Computed values

Ca1 Ge2 Ni1 in Cmcm, (100) face, without spin polarization
functional: r2SCAN
γ_surf: 1.05 J/m²

triclinic RhBi2
functional: r2SCAN+rVV10
cell volume per atom: 25.4 Å³/atom
measured: RhBi2 (P21/c): volume = 24.14 Å³/atom (diffraction)